Computed values

According to r²SCAN+rVV10, TlV2F7 in P-1 has a largest atomic moment of 1.61 μB, a magnetisation of 0.00 T and a lead of parallel spins over the best other order of -7 meV per magnetic atom.
According to r²SCAN, Cr₂SbO₆ in P-31c has a largest atomic moment of 2.34 μB, a magnetisation of 0.64 T, a size of the spin polarisation at Fermi level of 100 % and a lead of parallel spins over the best other order of 15 meV per magnetic atom.
According to r²SCAN+rVV10, Co₂Mn₂TeSe₃ in P-3m1 (remark: the magnetic order is undecided) has a largest atomic moment of 4.21 μB, a magnetisation of 0.79 T, a size of the spin polarisation at Fermi level of 100 % and a lead of parallel spins over the best other order of -3 meV per magnetic atom.
At the r²SCAN level, Ca2AlOsO6 in P21/c shows a largest atomic moment of 1.32 μB, a magnetisation of 0.00 T and a lead of parallel spins over the best other order of -51 meV per magnetic atom.
According to r²SCAN, CeNi₄Pb in F-43m has a largest atomic moment of 0.31 μB, a magnetisation of 0.12 T, a size of the spin polarisation at Fermi level of 6 % and a lead of parallel spins over the best other order of 8 meV per magnetic atom.
At the r²SCAN+U level, NaMn2F6 in Pc shows a largest atomic moment of 3.85 μB, a magnetisation of 0.89 T and a size of the spin polarisation at Fermi level of 100 %.
At the r²SCAN level, LaNi₄Mn₃O₁₂ in Im-3 (remark: the magnetic order is undecided) shows a largest atomic moment of 3.27 μB, a magnetisation of 0.48 T, a size of the spin polarisation at Fermi level of 100 % and a lead of parallel spins over the best other order of -2 meV per magnetic atom.
At the r²SCAN+rVV10 level, Tl₃TiTe₅ in P6₃/mcm (remark: the magnetic order is undecided) shows a largest atomic moment of 0.21 μB, a magnetisation of 0.04 T, a size of the spin polarisation at Fermi level of 34 % and a lead of parallel spins over the best other order of 3 meV per magnetic atom.
According to r²SCAN, BaNiH3 in P63/mmc has a largest atomic moment of 0.34 μB, a magnetisation of 0.00 T, a size of the spin polarisation at Fermi level of 0.0 % and a lead of parallel spins over the best other order of -4 meV per magnetic atom.
At the r²SCAN+U+rVV10 level, Rb₂CuMnCl₆ in C2 shows a largest atomic moment of 4.32 μB, a magnetisation of 0.00 T and a lead of parallel spins over the best other order of -4 meV per magnetic atom.
According to r²SCAN, Ba₄Cu₂HgZnO₈ in I4/mmm has a largest atomic moment of 0.35 μB, a magnetisation of 0.00 T and a lead of parallel spins over the best other order of -27 meV per magnetic atom.
At the r²SCAN+U level, Ni₂CoO₄ in Pmma shows a largest atomic moment of 2.72 μB, a magnetisation of 0.00 T and a lead of parallel spins over the best other order of -114.9 meV per magnetic atom.
According to r²SCAN, BaFe2Se4 in I4/m has a largest atomic moment of 3.27 μB, a magnetisation of 0.00 T and a lead of parallel spins over the best other order of -504 meV per magnetic atom. In the lab, it shows an ordered moment of 2.09 μB (for Fe, at 2 K, by neutron diffraction, on a powder).
At the r²SCAN+U+rVV10 level, Rb₂LiWCl₆ in P4/mmm shows a largest atomic moment of 1.86 μB, a magnetisation of 0.00 T and a lead of parallel spins over the best other order of -94 meV per magnetic atom.
According to r²SCAN, CsCl-type GdAg has a largest atomic moment of 7.26 μB, a magnetisation of 0.00 T, a size of the spin polarisation at Fermi level of 0.0 % and a lead of parallel spins over the best other order of -50 meV per magnetic atom.
At the r²SCAN level, Ti₃VO₈ in Cmmm shows a largest atomic moment of 0.78 μB, a magnetisation of 0.00 T and a lead of parallel spins over the best other order of -6 meV per magnetic atom.